At the DFT-HSE06 level, InGa<sub>3</sub>Al<sub>2</sub>P<sub>6</sub> (Pmm2) shows a computed smallest direct gap of 2.111 eV. According to M11, AlAs (P4<sub>2</sub>/mnm) (uniaxial strain ε = -1.2% along [110]) has a computed smallest direct gap of 6.403 eV. Measurements on unstrained AlAs (cubic, F-43m) find a smallest direct gap of 2.95 eV. At the DFT-PBEsol level, ordered In<sub>0.5</sub>Ga<sub>0.5</sub>P<sub>0.75</sub>As<sub>0.25</sub> (R3m) (in the In<sub>2</sub>Ga<sub>2</sub>P<sub>3</sub>Sb lattice) shows a computed smallest direct gap of 0.182 eV. According to DFT-HSE06, ordered Cd<sub>0.5</sub>Mg<sub>0.5</sub>S (Pmn2<sub>1</sub>) (+2.4% strain along the [001] axis, no transverse cell relaxation) has a computed smallest direct gap of 2.931 eV. At the DFT-HSE06 level, h-BN (P63/mmc) (at 8 GPa) shows a computed smallest direct gap of 5.724 eV. When BN (hexagonal (h-BN), P63/mmc) is measured, the smallest direct gap is 6.4 eV (film, 300 K, photocurrent spectroscopy). According to sX-LDA, AlB<sub>2</sub>N<sub>2</sub>P (I-4m2) (uniaxial strain ε = -1.5% along [110]) has a computed smallest direct gap of 1.873 eV. According to HISS, RuPtO4 (Cmmm) (-1.2% biaxial strain in the (001) plane) (remark: doubtful: the run may have ended in a false, metastable or unconverged electronic or spin state) has a computed smallest direct gap of 0.844 eV. According to DFT-HSE06, WAlO<sub>4</sub> (C2/m) (biaxially strained by -1% in the (010) plane) has a computed smallest direct gap of 2.395 eV, an E<sub>strained</sub> − E<sub>unstrained</sub> of 3.331 meV per atom and a mean in-plane stress σ<sub>∥</sub> (positive = tensile) of -5.457 GPa. At the ωB97X level, Mg2Cd2HgTe5 (Imm2) (+1.6% biaxial strain in the (100) plane) (remark: doubtful: the k-mesh, or the interpolation on it, may be too coarse) shows a computed smallest direct gap of 6.273 eV. According to DFT-HSE06, KLi<sub>2</sub>As (R-3m) has a computed smallest direct gap of 1.102 eV. At the DD-RSH-CAM level, SrLa2O2F4 (I4/mmm) shows a computed smallest direct gap of 6.287 eV. At the HSE12 level, Mg<sub>3</sub>TaN<sub>3</sub> (Cmcm) shows a computed smallest direct gap of 0.172 eV.